DFT results

Q: What does r2SCAN give for cubic K₂AgSbBr₆ (No. 225)?
A: The volume is 34.5 A^3/atom.

Task: estimate the PBEsol result for rock-salt strontium monotelluride (No. 225).
Answer: volume 36.2 A^3/atom

Q: What does EAM (force field) give for orthorhombic W₃Re (No. 71) (uniaxial [010] strain of +0.8%)?
A: The volume is 15.2 A^3/atom.

Q: What does PBEsol give for orthorhombic MnFe₂Ni₉ (No. 65)?
A: The volume is 10.7 A^3/atom.

Task: estimate the PBE result for MgGeO3 (R32) (at 8 GPa).
Answer: volume 9.6 A^3/atom
Experimentally, MgGeO3 (C2/c) at ambient pressure has a volume of 10.88 Å³/atom (293 K, diffraction).

Task: estimate the PBEsol result for zinc-blende ZnSe (F-43m).
Answer: volume 22.4 A^3/atom
Experimentally, ZnSe (F-43m) has a volume of 22.55 Å³/atom (diffraction).

Task: estimate the PET-MAD-S 1.6+D3(BJ) (machine-learned potential) result for InAlSb2 (I-42d) (+3% biaxial strain in the (001) plane).
Answer: volume 32.3 A^3/atom

Task: estimate the r²SCAN+rVV10 result for tetragonal BaSrHf₂O₆ (No. 123) (biaxial ε∥ = -3%, (001) plane).
Answer: volume 13.4 A^3/atom

Task: estimate the PET-OMat-S (machine-learned potential) result for zinc-blende GaBi (F-43m) (+0.8% uniaxial strain along [001]).
Answer: volume 34.0 A^3/atom

Q: What does PBE give for orthorhombic CoAuSi₂ (No. 31) (uniaxial [100] strain of -3.6%)?
A: The volume is 14.2 A^3/atom.

Task: estimate the PET-OMat-S (machine-learned potential) result for rhombohedral Zr₅CN₄ (No. 166) (biaxial ε∥ = +1.6%, (101̄0) plane).
Answer: volume 12.6 A^3/atom

Q: What does r2SCAN give for rock-salt lead monotelluride?
A: The volume is 34.7 A^3/atom.
In the lab, PbTe (Fm-3m) shows a volume of 33.61 Å³/atom (298 K, diffraction).